DFT results

## Ba5Au2O8 in I4/mmm
r²SCAN+rVV10 results
theoretical band gap: 1.60 eV

## MgS in F-43m
DFT (r2SCAN) results
theoretical band gap: 4.15 eV

## Hg2MgSe2S in Cmc21
HSE06+D3 results
theoretical band gap: 1.35 eV

## SnHf4Sr23O32 in Cmmm
hybrid DFT (HSE06) results
theoretical band gap: 3.51 eV

## Li8Ta7WO24 in P1
hybrid DFT (HSE06) results
theoretical band gap: 1.56 eV

## V7Nb6 in R-3m
DFT (r2SCAN) results
theoretical band gap: 0.00 eV

## Zn3P2S8 in P-4n2
hybrid DFT (HSE06) results
theoretical band gap: 3.47 eV
experiment: band gap 3.12 eV (optical)

## LaNi3Zn2 in P6/mmm
DFT (r2SCAN) results
theoretical band gap: 0.00 eV

## LiSO3Cl in C2/m
hybrid DFT (HSE06) results
theoretical band gap: 6.55 eV

## LiNO3 in R-3c
DFT (r2SCAN) results
theoretical band gap: 3.67 eV

## Cu2ZnSiSe2S2 in Pc
hybrid DFT (HSE06) results
theoretical band gap: 2.59 eV

## CsCOF3 in P21/c
DD-RSH-CAM with spin-orbit coupling results
theoretical band gap: 11.99 eV

## ZnMg2As2 in P3m1
hybrid DFT (HSE06) results
theoretical band gap: 1.08 eV

## anti-K2NiF4-type Bi2Ca4O
G0W0 with spin-orbit coupling results
theoretical band gap: 1.45 eV

## TiPbTeO6 in P-31c
DFT (r2SCAN) results
theoretical band gap: 1.73 eV

## V2MgO6 in C2/m
hybrid DFT (HSE06) results
theoretical band gap: 4.26 eV